First-principles data

## Pb2CdSnTe4 (R3m), -1% uniaxial strain along [0001]
DFT-LDA results
computed bandgap energy: 0.21 eV

## zincblende SiGe (F4̄3m, cubic), +2% axial strain along [001] at fixed cross-section
PBE0 results
computed bandgap energy: 1.68 eV
experiment: Si0.5Ge0.5 (alloy, amorphous): optical gap = 1.45 eV (film, hydrogenated a-Si,Ge:H, about 50 at.% Ge, glow discharge, Tauc plot)

## PdHf₂As₄ (P4̄m2, tetragonal), +0.75% shear deformation between [110] and [001]
DFT-LDA results
computed bandgap energy: 0.00 eV

## Pt₃SnTe₈ (P3̄m1, trigonal), (0001) in-plane biaxial strain of -1%
rev-vdW-DF2 results
computed bandgap energy: 0.00 eV

## AlCuRbF₆ (P312, trigonal)
HSE06 hybrid DFT results
computed bandgap energy: 0.00 eV

## C₄SeS₅ (Pc, monoclinic), pressure: 2 GPa
rVV10 results
computed bandgap energy: 0.55 eV

## Ba2Au4Zn3Ga (P-4m2)
MN12-SX results
computed bandgap energy: 0.00 eV

## SnGeS₃ (P2₁/c, monoclinic)
HSE06 hybrid DFT results
computed bandgap energy: 2.22 eV
experiment: band gap = 2.23 eV

## TiTa₄Hf₃Si₄ (Amm2, orthorhombic), (001) in-plane biaxial strain of +1%
HSE06 hybrid DFT results
computed bandgap energy: 0.00 eV

## Pb₂RbF₅ (I4/mmm, tetragonal)
DFT (PBEsol) results
computed bandgap energy: 3.73 eV

## GaIn₅Se₆ (Cm, monoclinic)
r²SCAN+D3(BJ) results
computed bandgap energy: 0.85 eV

## BeZnSiGeAs4 (P1)
DFT-LDA results
computed bandgap energy: 0.72 eV

## TiZr₂HfN₄ (Pmm2, orthorhombic)
HSEsol results
computed bandgap energy: 0.00 eV

## Mo₂V₃Nb₂ (R3̄m, rhombohedral)
HSE06 hybrid DFT results
computed bandgap energy: 0.00 eV

## Al₅In₂P₅Sb₂ (R3m, rhombohedral)
HSE06 hybrid DFT results
computed bandgap energy: 0.89 eV

## Sn₂NbS₄Se₂ (P3m1, trigonal), constrained to the NbMo₂S₄Se₂ lattice
r²SCAN+D3(BJ) results
computed bandgap energy: 0.00 eV

## C₂₂H₁₈O₂ (P1̄, triclinic), pressure: 1 GPa
DD-PBE0 results
computed bandgap energy: 4.23 eV

## HfW₂S₂Se₄ (P3m1, trigonal)
HSE06+D3(BJ) results
computed bandgap energy: 0.00 eV

## VHfBr₆ (P3̄1m, trigonal), all spins aligned parallel
GW (G0W0 from r²SCAN) results
remark: doubtful
computed bandgap energy: 1.96 eV

## AlIn₂BN₄ (Amm2, orthorhombic)
DFT (PBEsol) results
computed bandgap energy: 0.60 eV

## Mn₃Ta₅ (P4/mmm, tetragonal), ε_[001] = +0.75%, uniaxial
DFT (PBEsol) results
computed bandgap energy: 0.00 eV

## MoNb₂O₈ (Cmm2, orthorhombic)
evGW@r²SCAN results
computed bandgap energy: 3.02 eV

## Al₃GaB₂N₆ (P3m1, trigonal), pressure: 10 GPa
GW (G0W0 from PBE) results
computed bandgap energy: 5.10 eV

## C₇H₃ClN₂O₂ (P1̄, triclinic), (001) in-plane biaxial strain of +0.75%
rVV10 results
computed bandgap energy: 2.45 eV